We ran r²SCAN on CoBO3 (R-3c) and found that its density is 5.01 g/cm^3, its E_compound − E_competing phases is 42 meV per atom and its cohesion energy is 5.78 eV per atom. We ran r²SCAN on gamma-lanthanum metaborate and found that its volume is 9 Å^3/atom. When LaB3O6 (C2/c) is measured, the volume is 10.53 Å³/atom (diffraction). We ran r2SCAN+rVV10 on strontium cyanamide (Pnnm, orthorhombic) and found that its formation enthalpy is -1.0 eV per atom. As measured, SrCN2 (phase not stated) has a formation enthalpy of -72.5 kcal/mol (298 K). We ran isotropic Eliashberg theory in r2SCAN on Al₂Mo₃Ge₄ (C222, orthorhombic) and found that its isotropic Migdal–Eliashberg critical temperature is 0.6 K.